First-principles data

tetragonal CrTiHfN3 (space group I4mm), [110]–[001] shear strain: +6.75% by RPBE => magnetic moment 0.34 Bohr magnetons per atom
Ta2N (space group I41/amd) by DFT-PBEsol => electronic density of states near the Fermi level (within about 0.2 eV) 0.393 states/eV per atom
IrNi3Si8 (space group R-3m), -1.2% biaxial strain in the (0001) plane by DFT-PBE => electronic density of states near the Fermi level (within about 0.4 eV) 0.258 states/eV per atom, total energy per atom referenced to zero strain 3.438 meV per atom, mean biaxial stress (tension positive) -3.097 GPa
GeSi3 (space group R3m), +1% biaxial strain in the (0001) plane by GFN1-xTB (tight binding) => volume per atom 22.9 Å³/atom
L21 AuAgZn2 by DFT-PBEsol => volume per atom 15.2 Å³/atom; vs lab value: volume 15.60 Å³/atom (diffraction)
GeSb2Se4, 2D sheet by rev-vdW-DF2 => cell length a 3.991 Å, average nearest-neighbor distance ⟨d_NN⟩ 2.785 Å, thickness excluding van der Waals radii 10.53 Å, shortest Se–neighbor distance in the first coordination shell 2.638 Å, longest Se bond length in the first coordination shell 3.002 Å
In3PAs2 (space group P3m1), -1% uniaxial strain along [0001] by PET-OMat-S (machine-learned potential) (remark: without LO-TO splitting) => highest phonon wavenumber at q = 0 (without LO–TO splitting) 295 cm-1
ZrGa2-type TiAl2 by DFT-PBEsol => cell length a 3.902 Å, lattice constant b 12.05 Å, length of lattice vector c 3.971 Å, theoretical density 3.621 g/cm³, average nearest-neighbor distance ⟨d_NN⟩ 2.711 Å, shortest Ti–neighbor distance in the first coordination shell 2.712 Å; vs lab value: a = 3.959, b = 12.094, c = 4.032 Å (diffraction, on the paper's own axes); TiAl2 (I41/amd): density 3.512 g/cm³ (X-ray density)
hexagonal SrTiO3 (space group P6_3/mmc), uniaxial [1-100] strain of -1% by hybrid DFT (HSE06) => calculated band gap E_g 3.37 eV; vs lab value: unstrained SrTiO3 (Pm-3m): band gap 3.2 eV (bulk)
Ni3Cu5 (space group P2/m) by DFT-PBEsol (remark: doubtful: it includes the strain energy of another functional's geometry) => formation enthalpy 0.04 eV/atom
Bi2RuFeO6 (space group C2/m), at 4.5 GPa by DFT (r2SCAN) => longest Fe bond length in the first coordination shell 1.984 Å, ΔV/V -3.116 %
SnO (space group Pmn21), +0.5% uniaxial strain along [001] by PBE0@PBE => calculated minimum direct energy gap 3.207 eV; vs lab value: unstrained SnO (P4/nmm): smallest direct gap 2.5 eV
trigonal VPt3Se8 (space group P-3m1), +2% [1-100] uniaxial strain, lateral dimensions fixed by PBE+D3(BJ) => magnetic moment 0.14 Bohr magnetons per atom
face-centered cubic Pd by EAM (force field) => shear modulus (VRH average) 49.36 GPa, isotropic Young's modulus in the Voigt–Reuss–Hill (VRH) scheme 136.6 GPa, C11 232.7 GPa, C12 175.7 GPa, C44 71.28 GPa, VRH Poisson's ratio 0.383; vs lab value: shear modulus 43.44 GPa (fcc (A1)), Young's modulus 123 GPa (fcc), C11 226.51 GPa (single crystal, 220 K), C12 176.1 GPa (0 K, low-temperature limit), C44 71.7 GPa (single crystal, 300 K, adiabatic), Poisson's ratio 0.39 (296 K, annealed)
hexagonal ordered GaSe0.5S0.5 (space group P-6m2) by PBE+D3 => calculated minimum direct energy gap 0.931 eV
cubic CdV2Se4 (space group Fd-3m) by MACE-MPA-0 (machine-learned potential) => formation enthalpy -0.62 eV/atom